DFT results

LDA (VWN) run on CaCo5 in P6/mmm finished: net magnetic moment μ = 1.30 Bohr magnetons per atom
optPBE-vdW run on SnCo4Sc5 in No. 123 finished: net magnetic moment μ = 0.05 Bohr magnetons per atom
PET-MAD-S 1.6+D3(BJ) (machine-learned potential) run on alpha-tetrathiafulvalene (C6H4S4) in P21/c, at 0.5 GPa finished: volume per atom = 12.8 A^3/atom [experiment: C6H4S4 (P21/c) at ambient pressure: volume = 14.38 Å³/atom (290 K, diffraction)]
MACE-MPA-0 (machine-learned potential) run on Co in P4132, -1.2% biaxial strain in the (001) plane finished: volume per atom = 11.0 A^3/atom [experiment: unstrained Co (Fm-3m): volume = 11.13 Å³/atom (291 K, diffraction)]
EAM (force field) run on CuPd2Ta in No. 123 finished: bulk modulus B0 = 117 GPa
GGA-PBEsol run on WMnAs in P4/nmm (remark: not the ground state) finished: elastic constant C44 = 18.59 GPa, highest spin magnetic moment among all atomic sites = 2.811 μ_B, magnetocrystalline anisotropy energy (MAE, easy axis positive) = -0.514 meV atom⁻¹, Ku = -5.429 MJ/m³, orbital magnetic moment of the most magnetic element = 0.074 μ_B
r²SCAN run on MnTbSb2 in No. 129, (001)-plane biaxial strain: -1.2% (remark: doubtful: the cells may be in different spin or electronic states, so their differences needn't come from the stated change) finished: strain energy Es = -37.49 meV atom⁻¹
GGA-PBEsol run on Mg5SSeTe3 in No. 160, uniaxial strain ε = +2.4% along [1-100] finished: reciprocal of the direction-averaged inverse hole effective mass = 0.487 m₀, strain energy Es = 2.007 meV atom⁻¹, uniaxial stress σ (positive in tension) = 0.935 GPa
HSE run on Rb8SeSTe2 in No. 10 finished: computed smallest direct gap = 2.568 eV
LDA run on Sn4Pd5Ag3Zr4 in No. 215 finished: electronic DOS in a window of about ±0.4 eV centered on the Fermi energy = 0.362 states/eV per atom
HSEsol run on CH7P7O4 in Pc finished: computed bandgap energy = 1.96 eV
rev-vdW-DF2 run on PtPdMnO6 in No. 149 finished: net magnetic moment μ = 0.33 Bohr magnetons per atom
HSE run on Hf2Te in No. 12, +3% biaxial strain in (001), no Poisson relaxation finished: electronic DOS in a window of about ±0.4 eV centered on the Fermi energy = 0.475 states/eV per atom, strain energy Es = 26.06 meV atom⁻¹, average in-plane stress (σxx + σyy)/2 (tensile > 0) = 5.376 GPa
HSE run on MgHf3Ir2NiIn2 in Amm2 finished: electronic DOS in a window of about ±0.2 eV centered on the Fermi energy = 0.391 states/eV per atom
GGA-PBEsol run on Ta2Pd2GeSi in Pmc21 finished: computed bandgap energy = 0.00 eV
SevenNet-0 (machine-learned potential) run on Li5NaSe6 in No. 155 finished: volume per atom = 20.6 A^3/atom
GGA-PBEsol run on CuPN2 in No. 122 finished: strong-absorption onset (α = 10 μm⁻¹) = 3.030 eV, 589 nm reflectivity = 23.18 %, n at 589 nm = 2.857, k at 589 nm = 0.014, n at 193 nm = 2.259, k at 193 nm = 0.838
r2SCAN+D3(BJ) run on methane in No. 217, P = 0.5 GPa finished: computed bandgap energy = 8.61 eV
HSE12s run on Na3LiSe4 in Amm2 finished: volume per atom = 29.5 A^3/atom
r²SCAN run on SnMg4SiO8 in No. 156, uniaxial strain ε = +2% along [1-100] finished: computed smallest direct gap = 3.668 eV
HSE run on Y8C2BiPb3 in No. 38 finished: computed bandgap energy = 0.00 eV
GGA-PBEsol run on TiNiSi-type PtTiGe, (001)-plane biaxial strain: -2.25% (remark: doubtful: the average over energy may be far from the value at the Fermi level itself, and can even change the other way) finished: electronic DOS in a window of about ±0.4 eV centered on the Fermi energy = 0.444 states/eV per atom
GGA-PBEsol run on Al2SbAs in No. 166 finished: volume per atom = 26.8 A^3/atom
PET-OMat-S (machine-learned potential) run on KNaPH in P3m1 finished: elastic constant C44 = 4.08 GPa, Voigt-Reuss-Hill Poisson ratio ν_VRH = 0.293, longitudinal wave speed cL in a polycrystal = 3.974 km/s, transverse elastic wave velocity in the polycrystal = 2.151 km/s, Debye temperature from elastic constants = 248.7 K
optB88-vdW run on antimony trioxide in No. 59 finished: heat of formation = -1.27 eV/atom [experiment: Sb4O6 (solid I): formation enthalpy = -1417.1 kJ/mol (298 K)]
r2SCAN+D3(BJ) run on CdLiI3 in No. 12 finished: reciprocal of the direction-averaged inverse hole effective mass = 0.817 m₀
GGA-PBEsol run on MnNi3Lu2Ge4 in No. 115 finished: electronic DOS in a window of about ±0.2 eV centered on the Fermi energy = 0.536 states/eV per atom, spin polarization near the Fermi level = 4.06 %, highest spin magnetic moment among all atomic sites = 1.990 μ_B
GGA-PBEsol run on Al2LuLaO6 in No. 123 finished: lowest optical phonon frequency at Γ (imaginary shown as negative) = -185.4 cm-1, average ε∞ = 4.796, long-wavelength index of refraction (isotropic average) = 2.190, signed birefringence (nε − nω) = 0.000
r²SCAN run on Al3Fe4Mn in No. 123 (remark: doubtful: it relaxed to a cell whose proportions differ from the given one's by over 8%) finished: computed bandgap energy = 0.00 eV
r²SCAN run on Co3FeSc2 in No. 166 finished: bulk modulus B0 = 138 GPa
HSEsol run on MnAu5Ag4 in No. 10 (remark: not the ground state) finished: volume per atom = 16.8 A^3/atom
optPBE-vdW run on Ga2Nb6C in No. 139 finished: volume per atom = 16.5 A^3/atom